PBE predicts that Fe<sub>2</sub>OTe [P2<sub>1</sub>/m, monoclinic] has a mean atomic volume of 17.5 Å³ per atom.

GFN1-xTB (tight binding) predicts that ordered Ge<sub>0.25</sub>Si<sub>0.75</sub> [P2/m, monoclinic] (-1% uniaxial strain along [100]) has a minimum optical phonon frequency ω<sub>min</sub> at the Γ point (imaginary modes negative) of 66.86 cm-1.

revPBE predicts that MnFe<sub>2</sub>Ni<sub>9</sub> [P4/mmm, tetragonal] (+3% biaxial strain in the (110) plane, other dimensions held) has a near-Fermi-level density of states (DOS, window half-width ≈ 0.4 eV) of 0.805 states/eV per atom, a spin polarisation near the Fermi level of -41.55 % and a maximum spin magnetic moment on a single atom of 3.315 μB.

r²SCAN predicts that BaReH<sub>9</sub> [P6<sub>3</sub>/mmc, hexagonal] has a computed energy gap of 4.32 eV.

LAK gives VW<sub>2</sub>Si<sub>6</sub> [Fmmm, orthorhombic] a near-Fermi-level density of states (DOS, window half-width ≈ 0.2 eV) of 0.287 states/eV per atom.

RPBE predicts that Cu<sub>3</sub>Cd [Pmmm, orthorhombic] has a near-Fermi-level density of states (DOS, window half-width ≈ 0.2 eV) of 0.297 states/eV per atom and a ⟨v<sub>F</sub>⟩ of 10.70 10⁵ m/s.

PBEsol gives Ba<sub>3</sub>Sn<sub>2</sub>Te<sub>7</sub> [I4/mmm, tetragonal] (at 1 GPa) a mean atomic volume of 35.2 Å³ per atom.

SevenNet-l3i5 (machine-learned potential) gives BaCa<sub>2</sub>PAs [P4mm, tetragonal] (-0.8% biaxial strain in the (100) plane) a mean atomic volume of 36.9 Å³ per atom.

PBE gives ScInO<sub>3</sub> [P6<sub>3</sub>/mmc, hexagonal] a computed lowest direct band-gap energy E<sub>dir</sub> of 2.237 eV.

MACE-MPA-0 (machine-learned potential) predicts that AuGa<sub>3</sub> [Amm2, orthorhombic] (remark: without LO-TO splitting) has a highest phonon wavenumber at q = 0 (without LO–TO splitting) of 152 cm-1.

PBEsol predicts that rock-salt YN (remark: without LO-TO splitting) has a highest phonon wavenumber at q = 0 (without LO–TO splitting) of 186 cm-1.

PBE gives In<sub>4</sub>P<sub>2</sub>AsSb [R3m, rhombohedral] an incompressibility of 49 GPa.

PET-MAD-S 1.6 (machine-learned potential) predicts that In<sub>3</sub>Al<sub>3</sub>P<sub>2</sub>Sb<sub>4</sub> [P3m1, trigonal] has a mean atomic volume of 29.0 Å³ per atom.

LDA gives VSbS3 [P3m1] a near-Fermi-level density of states (DOS, window half-width ≈ 0.2 eV) of 0.352 states/eV per atom, a spin polarisation near the Fermi level of 89.11 % and a maximum spin magnetic moment on a single atom of 1.726 μB.

PBE gives LuInO<sub>3</sub> [Pnma, orthorhombic] an E<sub>f</sub> of -2.52 eV atom⁻¹.

Experimentally, LaGa2 (P6/mmm) has a volume of 23.72 Å³/atom (293 K, diffraction). PBEsol predicts that LaGa2 [P6/mmm] has a mean atomic volume of 23.1 Å³ per atom.

r²SCAN gives TaNb<sub>2</sub>N<sub>3</sub> [Immm, orthorhombic] a near-Fermi-level density of states (DOS, window half-width ≈ 0.2 eV) of 0.443 states/eV per atom.

PBE gives ZnAl2S4 [Fd-3m] a hole effective mass m<sub>h</sub>* harmonically averaged over directions of 0.631 m0.

PBEsol predicts that ordered In<sub>0.6</sub>Al<sub>0.4</sub>P [R3m, rhombohedral] (+2.4% uniaxial strain along [0001]) has a lattice constant a of 4.018 Å, a cell parameter along the c axis of 50.75 Å, a crystal density of 3.885 g/cm³, a mean nearest-neighbor separation of 2.459 Å, a shortest Al–neighbor distance in the first coordination shell of 2.383 Å and a longest center-to-vertex distance in the Al coordination polyhedron of 2.440 Å.

PBEsol predicts that ZrSiO<sub>4</sub> [I4<sub>1</sub>/amd, tetragonal] (+1.5% biaxial strain in the (001) plane, other dimensions held) (remark: doubtful) has a m<sub>e</sub>* of 3.46 m0.

PBEsol predicts that CsRbW<sub>4</sub>N<sub>12</sub> [F-43m, cubic] (remark: doubtful: the average over energy may be far from the value at the Fermi level itself, and can even change the other way) has a near-Fermi-level density of states (DOS, window half-width ≈ 0.4 eV) of 0.989 states/eV per atom.

rigid-ion Morse (force field) gives ordered Ge<sub>0.25</sub>Si<sub>0.75</sub>O<sub>2</sub> [Cmmm, orthorhombic] a mean atomic volume of 8.6 Å³ per atom.

PBE+D3(BJ) predicts that ZrWS2Se2 [Pm] has a near-Fermi-level density of states (DOS, window half-width ≈ 0.4 eV) of 0.239 states/eV per atom.

r²SCAN predicts that beta-tin-type InSb [I-4m2] (+1% biaxial strain in the (001) plane, other dimensions held) has a mean nearest-neighbor separation of 3.063 Å, a shortest Sb–neighbor distance in the first coordination shell of 3.063 Å and a longest center-to-vertex distance in the Sb coordination polyhedron of 3.221 Å.